{"formula": "tetragonal Sc5In2N7", "sg": "I4/mmm, no. 139", "case": "P = 6 GPa", "xc": "PBEsol", "average volume per atom [A^3/atom]": 11}
{"formula": "trigonal NbSbBr", "sg": "P3m1, no. 156", "case": "-0.5% isotropic strain within the (0001) plane", "xc": "AM05", "average DOS within approximately ±0.2 eV of the Fermi level [states/eV per atom]": 0.622, "mean Fermi velocity ⟨vF⟩ [10⁵ m/s]": 3.783}
{"formula": "GaScN2", "sg": "P3m1", "xc": "PET-OMAD-S (machine-learned potential)", "average volume per atom [A^3/atom]": 13}
{"formula": "2H-WSe2", "xc": "PBE0@PBE", "calculated direct gap Eg,dir [eV]": 2.854, "expt.": "smallest direct gap 1.62 eV (spectroscopic ellipsometry)"}
{"formula": "alpha-PbF2", "sg": "Pnma, no. 62", "case": "(010)-plane biaxial strain: +1%, cell clamped out of plane", "xc": "PBEsol", "strain energy [meV/atom]": 0.981, "⟨σ∥⟩ (tension positive) [GPa]": 0.957}
{"formula": "trigonal LaSc2N3", "sg": "P-3m1, no. 164", "xc": "PBEsol", "K0 [GPa]": 170}
{"formula": "beta-LiAl", "sg": "Fd-3m", "xc": "PBEsol", "average volume per atom [A^3/atom]": 16}
{"formula": "rock-salt SiC", "sg": "Fm-3m, no. 225", "case": "+2.4% [111] uniaxial strain", "xc": "PBEsol", "average DOS within approximately ±0.2 eV of the Fermi level [states/eV per atom]": 0.157, "mean Fermi velocity ⟨vF⟩ [10⁵ m/s]": 5.494, "strain energy [meV/atom]": 10.20, "uniaxial stress σ (positive in tension) [GPa]": 15.53}